hexagonal Ni2In (No. 194), at 10 GPa by PET-MAD-S 1.6 (machine-learned potential) → V/N 12.8 A^3/atom; vs lab value: Ni2In (P63/mmc) at ambient pressure: volume = 13.56 Å³/atom (diffraction)
monoclinic In3Al4P5As2 (No. 8), +2.4% shear strain between [001] and [010] by DFT-PBE (remark: doubtful) → reciprocal of the direction-averaged inverse hole effective mass 0.255 mₑ
WSeTe, freestanding sheet, on the lattice of TiSeTe by hybrid DFT (HSE06) → CBM depth below vacuum 4.26 eV
rhombohedral RuIrSi4 (No. 166) by DFT-PBE → D_calc 7.272 g/cm3, ⟨d⟩ from the Ir site to its 8 NNs 2.478 angstrom
monoclinic W2Ta2Se7Te (No. 6) by r2SCAN+D3(BJ) → formation energy from the elements -0.69 eV/atom
cubic Y3ScCu4 (No. 229), -1.5% biaxial strain in the (001) plane by PET-MAD-S 1.6 (machine-learned potential) → elastic strain energy 3.590 meV/atom, average in-plane stress (σxx + σyy)/2 (tensile > 0) -1.972 GPa
orthorhombic NbMoRuCo (No. 47), +1.2% biaxial strain in the (001) plane by DFT-PBE (remark: doubtful) → elastic strain energy 2.928 meV/atom
Ga2CS (P3m1), +1.2% biaxial strain in the (10-10) plane by DFT (LDA) → V/N 15.7 A^3/atom
monoclinic YScTa2O8 (No. 5), +6.75% shear strain between [100] and [010] by DFT (LDA) (remark: doubtful) → reciprocal of the direction-averaged inverse hole effective mass 2.224 mₑ
orthorhombic CsFeS2 (No. 71), +1.5% uniaxial strain along [010], other dimensions held by DFT-PBE (remark: doubtful: it relaxed to a cell whose proportions differ from the given one's by over 8%) → net magnetic moment μ 0.00 μ_B/atom
orthorhombic TaMoNbWN4 (No. 25) by DFT (r2SCAN) → V/N 10.5 A^3/atom
hexagonal NiSb (nickel monoantimonide) (No. 194), started as wurtzite by LAK (remark: doubtful: it includes the strain energy of another functional's geometry) → total energy with respect to the P63/mmc structure 268.9 meV/atom
tetragonal TaTiN2 (No. 123), +2.4% biaxial strain in the (001) plane, other dimensions held by DFT (LDA) → frequency of the lowest Γ-point optical mode (negative values denote imaginary frequencies) 145.8 1/cm
shandite-type Ni3Sn2S2, +3% biaxial strain in the (11-20) plane by vdW-DF2 → density of states within about 0.2 eV of the Fermi energy 0.457 states/eV per atom, elastic strain energy 6.651 meV/atom, average in-plane stress (σxx + σyy)/2 (tensile > 0) 1.738 GPa
In2GaAlP4 (R3m) by DFT (LDA) → V/N 22.3 A^3/atom
Cd3Mg4O7 (Imm2), +1% uniaxial strain along [010], other dimensions held by DFT (r2SCAN) → reciprocal of the direction-averaged inverse hole effective mass 1.507 mₑ, elastic strain energy 0.668 meV/atom, uniaxial stress (tension positive) 1.850 GPa